According to PBEsol, W2Ru3Os3 (P-3m1) has a B0 of 371 GPa.

According to r²SCAN, V14N15 (#187) has a B0 of 349 GPa.

As measured, Sr3SiO5 (P4/ncc) has a volume of 14.44 Å³/atom (diffraction). At the PBEsol level, tristrontium silicate (#130) shows a volume per atom of 14.3 Å³ per atom.

At the r²SCAN+U level, Mg3Ge3V2O12 (#146) shows a volume per atom of 9.8 Å³ per atom.

At the r²SCAN+rVV10 level, Cs18Br19 (#10) shows a volumetric mass density of 4.50 g cm⁻³, a signed distance to the hull of all other phases (positive above) of 5 meV atom⁻¹ and a cohesive energy per atom of 3.14 eV/atom.

At the a search for hops corrected in HSE06 (with a learned potential, which alone relaxed some or all structures) level, Tl2BaO2 (#166) shows a HSE06 hybrid-functional diffusion barrier of oxygen vacancies along the easiest route of 0.50 eV.

At the r²SCAN+rVV10 level, LiPrO2 (P21/c) shows a volumetric mass density of 5.95 g cm⁻³ and a signed distance to the hull of all other phases (positive above) of -10 meV atom⁻¹.

At the r²SCAN level, Sr2Hf3N5 (#166) shows a γ (most stable face and termination) of 1.09 J/m² and a Φ (lowest-energy face, lowest-energy termination) of 3.26 eV.

In experiments on Zn4B6O13 (I-43m), the band gap is 5.82 eV (powder, absorption spectroscopy). According to HSE06, Zn4B6O13 (#217) has a computed VBM–CBM gap of 5.46 eV.

At the r²SCAN+rVV10 level, the (120) facet of alpha-lead dioxide (#60) shows a surface energy per unit area of 1.20 J/m².

According to r²SCAN, RaLa2O4 (#62) has a formation energy per atom of -3.38 eV/atom.

At the r²SCAN level, MnIr2 (#63) shows a volumetric mass density of 17.58 g cm⁻³, a signed distance to the hull of all other phases (positive above) of 109 meV atom⁻¹, a cohesive energy per atom of 6.04 eV/atom and a D(EF) of 0.95 per eV per atom.

At the r²SCAN level, CoNi2OsRh2IrPt3 (P4mm) shows a volume per atom of 13.5 Å³ per atom.

According to r²SCAN, the (100) facet of TaMo4Ga (#65) has a work function Φ of 4.64 eV.

At the LAK level, Sr32Mg15SiP32 (#8) shows a volumetric mass density of 3.19 g cm⁻³.

At the r²SCAN level, Mn as a dilute alloying solute in MnTa35N18 (#8) shows an enthalpy of solution of the dopant of 0.90 eV, an E_sol(dopant) at the solubility limit of 0.92 eV, a volume change per dopant atom of -1.8 Å³ and a binding energy of the impurity-vacancy pair of 0.44 eV.

According to r²SCAN, ThMn7Pt24 (#38) has a volume per atom of 15.5 Å³ per atom.

In the lab, BaY2O4 (orthorhombic, Pnma) shows a Young's modulus of 108 GPa. At the r²SCAN+rVV10 level, BaY2O4 (Pmmn) shows a modulus of rigidity of 40 GPa and a Young's modulus of elasticity of 105 GPa.

According to r²SCAN+rVV10, Cr2Ta2O11 (#166) has a computed VBM–CBM gap of 2.21 eV.

According to r²SCAN+rVV10, against HSE06's band edges, Sb on Te's site in CdBeTe2 (P41212) has an ionization energy of the deepest defect level, measured from the nearer band edge of 0.69 eV, an acceptor ionization energy of 0.69 eV, a classical energy barrier to non-radiative capture at the defect of 1.70 eV and a peak position of the acceptor luminescence band of 1.45 eV.

At the r²SCAN level, Rb6Li2Cu4Te3S3 (#38) shows a volume per atom of 35.0 Å³ per atom.

At the r²SCAN level, Ga7TcSi8O28 (#1) shows a volumetric mass density of 4.35 g cm⁻³, a signed distance to the hull of all other phases (positive above) of 70 meV atom⁻¹ and a cohesive energy per atom of 5.74 eV/atom.

According to r²SCAN+U+rVV10, Cu13O7 (#13) has a modulus of rigidity of 4 GPa and a Young's modulus of elasticity of 12 GPa.

According to r²SCAN, a neutral platinum vacancy in TaPtAl (#216) (Pt-rich conditions) has an energy of formation of 5.64 eV.